{"formula": "Co5Pt (001)", "sg": "P2/m", "case": "slab thickness = 12.2 Å", "xc": "DFT (PBEsol)", "net spin moment [μB per atom]": 1.53}
{"formula": "GeBi2Te4", "sg": "R-3m", "xc": "rev-vdW-DF2", "calculated E_gap [eV]": 0.50, "lab value": "band gap = 0.18 eV"}
{"formula": "ordered Na0.5Li0.5NbO3", "sg": "R3", "case": "N atom occupying an O lattice site (3-fold site), dopant: N, 16.7%", "xc": "mBJ", "total spin magnetic moment of the cell [μ_B]": 1, "maximum local spin moment [μ_B]": 0.588}
{"formula": "Ni3Sn2Sb2 (001)", "sg": "C2/m", "case": "slab thickness = 15.3 Å", "xc": "MACE-MPA-0 (machine-learned potential)", "surface energy [J m⁻²]": 0.60}
{"formula": "PdNi", "sg": "R-3m", "case": "(11-20) surface, 4.0 Å film", "xc": "DFT (PBE)", "calculated E_gap [eV]": 0.00}
{"formula": "ordered In0.5Ga0.5Se", "sg": "P63mc", "xc": "PBE+D3(BJ)", "cell parameter a [Å]": 3.890, "lattice parameter c [Å]": 16.38, "crystal density [g/cm^3]": 5.298, "⟨dNN⟩ [Å]": 2.569, "average spacing between neighboring layers [Å]": 8.189}
{"formula": "ordered In0.75Ga0.25Sb0.25P0.75", "sg": "R3m", "case": "Sn atom occupying a Ga lattice site, substitution level 1/4", "xc": "r2SCAN+SOC", "remark": "doubtful: it includes the strain energy of another functional's geometry", "substitution energy [eV]": 1.25}
{"formula": "tetragonal diplatinum silicide (100)", "case": "slab thickness = 9.8 Å", "xc": "DFT (PBEsol)", "⟨dNN⟩ [Å]": 2.437, "extent of the slab's atomic coordinates along the surface normal [Å]": 7.996, "shortest interatomic distance [Å]": 2.406}
{"formula": "MgCdTe2", "sg": "I-42d", "xc": "DFT-LDA", "Hill shear modulus [GPa]": 13.16, "Young's modulus (Voigt–Reuss–Hill average) [GPa]": 35.84, "second-order elastic constant C11 [GPa]": 53.72, "second-order elastic constant C12 [GPa]": 37.55, "second-order elastic constant C13 [GPa]": 37.86, "second-order elastic constant C33 [GPa]": 54.37}
{"formula": "ordered Hf0.5Ti0.5Ta2NbC4", "sg": "P-1", "xc": "PW91", "density of states N(E) averaged over approximately EF ± 0.4 eV [states/eV per atom]": 0.323}
{"formula": "Li2FeTe2", "sg": "P-4m2", "case": "W atom occupying a Fe lattice site, dopant: W, 16.7%", "xc": "revPBE", "remark": "not the ground state", "density of states N(E) averaged over approximately EF ± 0.4 eV [states/eV per atom]": 0.515, "DOS spin polarization near EF [%]": -96.32, "total spin magnetic moment of the cell [μ_B]": 16, "maximum local spin moment [μ_B]": 3.423}
{"formula": "TaNbCN", "sg": "R3m", "case": "O atom occupying a N lattice site, dopant: O, 14.3%", "xc": "DFT (PBEsol)", "cell parameter a [Å]": 3.128, "lattice parameter c [Å]": 15.42, "mean dopant–neighbour distance over the 6 closest atoms [Å]": 2.355, "change in cell volume per atom [%]": 0.477}
{"formula": "skippenite (Bi2Se2Te)", "sg": "R-3m", "case": "2D sheet, 2L", "xc": "PBE0@PBE", "calculated E_gap [eV]": 1.71, "lab value": "bulk Bi2Se2Te (alloy, R-3m): band gap = 0.25 eV (ARPES at 10-80 K)"}
{"formula": "LiAlS2", "sg": "P3m1", "case": "(11-20) surface, 5.6 Å film", "xc": "HSE06@PBE", "electron affinity χ [eV]": 3.09}
{"formula": "ordered HfS1.5Se0.5", "sg": "Cm", "case": "2D sheet, 1L nanosheet", "xc": "PBE0@PBE", "calculated minimum direct band gap [eV]": 2.594}
{"formula": "NbW2MoSe8", "sg": "P-6m2", "case": "neutral Mo on the W site, pure-element reservoirs, 36-atom supercell", "xc": "r2SCAN meta-GGA", "remark": "doubtful: it includes the strain energy of another functional's geometry", "defect formation enthalpy ΔHf [eV]": -0.47}